First-principles data

GGA-PBEsol gives a (112̄0)-oriented AlZnScO₄ surface (space group R3m, No. 160) (4.8 Å film) a computed VBM–CBM gap of 2.9 eV.
Experiment gives bulk Sb2S3 (orthorhombic stibnite, Pnma) a band gap of 1.7 eV (single crystal, optical absorption). HSE06@PBE predicts that a sheet of antimony trisulfide (space group R3̄m, No. 166) (2 layers) has a computed VBM–CBM gap of 0.8 eV.
In experiments on bulk NbAs (I41md), the band gap is 0 eV (a metal, no gap). HSE03 predicts that a (100)-oriented niobium arsenide surface (space group I4₁md, No. 109) (6.9 Å film) (remark: doubtful: the step to a band edge, which was taken from another method's bands, may not hold here) has a computed VBM–CBM gap of 0.0 eV.
PW91 predicts that Pb₂SiGeO₈ (space group Pm, No. 6) has a computed VBM–CBM gap of 0.4 eV.
Measurements on bulk GeS0.5Se0.5 (alloy, Pnma) find a band gap of 1.38 eV (polarised absorption and photoreflectance). GLLB-SC predicts that a sheet of ordered GeS₀.₅Se₀.₅ (space group P2₁/m, No. 11) (3 layers) has a computed VBM–CBM gap of 1.9 eV.
In experiments on bulk GeO2 (rutile, P42/mnm), the band gap is 4.68 eV. TPSS gives a (101)-oriented rutile germanium dioxide surface (7.3 Å film) a computed VBM–CBM gap of 2.2 eV.
When InP (P63mc) is measured, the band gap is 1.42 eV (nanostructure, 300 K, photoluminescence). HSE06@PBE predicts that a (101̄0)-oriented WZ indium phosphide surface (10.8 Å film) has a computed VBM–CBM gap of 1.6 eV.
In the lab, ZnGeAs2 (I-42d) shows a band gap of 1.15 eV. PBEsol+D3(BJ) predicts that chalcopyrite zinc germanium arsenide has a computed VBM–CBM gap of 0.0 eV.
GGA-PBE gives a (112̄0)-oriented AlCuCo surface (space group P3m1, No. 156) (5.3 Å film) a computed VBM–CBM gap of 0.0 eV.
GGA-PBE predicts that a (010)-oriented NiCoFe₂ surface (space group Cm, No. 8) (5.0 Å film) has a computed VBM–CBM gap of 0.0 eV.
Measurements on WS2 (R3m) find an optical gap of 2.02 eV (film, 1 layer, photoluminescence band centre). rev-vdW-DF2 gives a sheet of rhombohedral tungsten disulfide (2 layers) a computed VBM–CBM gap of 1.4 eV.
HSE gives a sheet of ScGe₂SbS₅ (space group P3m1, No. 156) (2 layers) (remark: doubtful: the step to a band edge, which was taken from another method's bands, may not hold here) a computed VBM–CBM gap of 0.0 eV.
mBJ predicts that Sn₂Pb₂Rb₂O₇ (space group P3̄, No. 147) has a computed VBM–CBM gap of 3.9 eV.
GGA-PBEsol gives a (100)-oriented AlCuRu₂ surface (space group Pmn2₁, No. 31) (4.3 Å film) a computed VBM–CBM gap of 0.0 eV.
HSE06@PBE gives the (001) surface of rock-salt MgS (space group Fm-3m) (12.9 Å film) a computed VBM–CBM gap of 3.8 eV.
revPBE gives a (112̄0)-oriented ZnHgMgS₃ surface (space group P3m1, No. 156) (4.0 Å film) a computed VBM–CBM gap of 3.0 eV.
Experimentally, bulk NaBi (P4/mmm) has a band gap of 0 eV (a metal, no gap). r2SCAN+rVV10 predicts that the (101) surface of NaBi (space group P4/mmm) (16.9 Å film) has a computed VBM–CBM gap of 0.0 eV.
In experiments on GaSb (P63mc), the band gap is 0.84 eV (nanostructure, monochromated valence EELS onset). LDA gives a (101̄0)-oriented wurtzite gallium antimonide surface (15.2 Å film) a computed VBM–CBM gap of 0.3 eV.
As measured, bulk AgGaSe2 (chalcopyrite, I-42d) has a band gap of 1.83 eV (300 K). LDA gives a (110)-oriented chalcopyrite silver gallium selenide surface (6.3 Å film) a computed VBM–CBM gap of 1.3 eV.
GGA-PBE gives a (112̄0)-oriented Ga₂CaGeTe surface (space group P6₃mc, No. 186) (8.5 Å film) a computed VBM–CBM gap of 0.3 eV.
HSE06@PBE gives a sheet of BiSbTe₃ (space group R3m, No. 160) (1 layer) a computed VBM–CBM gap of 1.3 eV.
HSE06@PBE predicts that AlInS₃ (space group Cm, No. 8) has a computed VBM–CBM gap of 1.9 eV.
GGA-PBEsol gives LiRhAl2 (space group Fm-3m) a computed VBM–CBM gap of 0.0 eV.
GGA-PBE predicts that a (001) film of potassium (about 8 Å thick, with Cs for the outermost K) has a computed VBM–CBM gap of 0.0 eV.